Calculated properties

PET-OMat-S (machine-learned potential) run on Y2IrCo (space group P4/mmm, no. 123) finished: volume = 19.6 Å³/atom
PET-OMat-S (machine-learned potential) run on Pd20AgAu3 (space group I4/mmm, no. 139), uniaxial [110] strain of +2.4% finished: volume = 15.8 Å³/atom
PET-OMat-S+D3(BJ) (machine-learned potential) run on fcc Ar (space group Fm-3m) finished: volume = 39.2 Å³/atom
r2SCAN+rVV10 run on WPtNi2Al4 (space group R3m, no. 160) finished: volume = 13.2 Å³/atom
SevenNet-l3i5 (machine-learned potential) run on Sr3Cu2Fe2O5S2 (space group I4/mmm), -2% biaxial strain in the (001) plane finished: volume = 14.6 Å³/atom
DFT (PBEsol) run on HfNiAl (space group P-62m, no. 189), uniaxial [1-100] strain of -3.6% finished: volume = 15.1 Å³/atom
DFT (PBEsol) run on Y2Si2O7 (space group P21/m, no. 11), biaxial ε∥ = +2%, (001) plane finished: volume = 13.1 Å³/atom; vs experiment: unstrained Y2Si2O7 (P21/m): volume = 12.79 Å³/atom (diffraction)
DFT (r2SCAN) run on VW4Ge3 (space group I4/mcm, no. 140), biaxial ε∥ = +0.75%, (001) plane finished: volume = 14.9 Å³/atom